According to r2SCAN meta-GGA, tetragonal LaMo₂Si₂C [P4/mmm] (+1.6% axial strain in the [110] direction) has a density of states within about 0.2 eV of the Fermi level of 0.434 states/eV per atom, an energy relative to the unstrained cell of 3.281 meV/atom and a uniaxial stress, positive in tension of 3.982 GPa.
According to optB88-vdW, hexagonal Hf₂InN [P6₃/mmc] has a density of states within about 0.2 eV of the Fermi level of 0.356 states/eV per atom.
At the DFT-LDA level, hexagonal RbY₂TlS₄ [P-6m2] (remark: doubtful: it includes the strain energy of another functional's geometry) shows an energy of formation of -1.79 eV per atom.
At the DFT (PBEsol) level, orthorhombic La₂Mn₃CoGe₄ [C222] shows a bulk modulus of 114 GPa.
At the HSEsol level, tetragonal Ba₄MnZn₃Ge₄ [I-42m] shows a net moment of 0.39 μB per atom.
At the r2SCAN meta-GGA level, HgGa4P4Se [R3m] (+1.5% biaxial strain in the (0001) plane) (remark: without LO-TO splitting) shows a top optical phonon of 373 cm⁻¹.
At the PET-OMAD-S (machine-learned potential) level, SnZn4Se2Te3 [R3m] shows a volume of 24.9 Å³ per atom.
According to AM05, CrAu8 [I4/mmm] has a net moment of 0.48 μB per atom.
At the GW (G₀W₀@PBE) level, hexagonal ZnTe [P6₃mc] shows a theoretical band gap of 2.29 eV. Experiment gives ZnTe (P63mc) a band gap of 2.3 eV (nanostructure, micro-photoluminescence of single nanowires at room temperature).
At the PET-MAD-S 1.6+D3(BJ) (machine-learned potential) level, RbKO2 [C2/c] (remark: without LO-TO splitting) shows a top optical phonon of 877 cm⁻¹.
At the MS-B86bl level, monoclinic Cu₂Ga₂S₃Se [Cm] (remark: doubtful: it includes the strain energy of another functional's geometry) shows an energy of formation of -0.29 eV per atom.
At the DFT (PBEsol) level, rhombohedral NaAg₂ScCl₆ [R-3] shows a volume of 23.3 Å³ per atom.
According to PET-OMAD-S (machine-learned potential), cubic ScCu₄Cd [F-43m] has a bulk modulus of 118 GPa.
According to TASK, YAl3O6 [R-3] has a theoretical band gap of 7.22 eV.
At the LAK level, orthorhombic Sr₂Ru₄Si₂AsP [Amm2] shows a theoretical band gap of 0.00 eV.
At the MS-PBEl level, TaSe2H [R3m] shows a hole mass (harmonic mean over directions) of 1.011 m_e.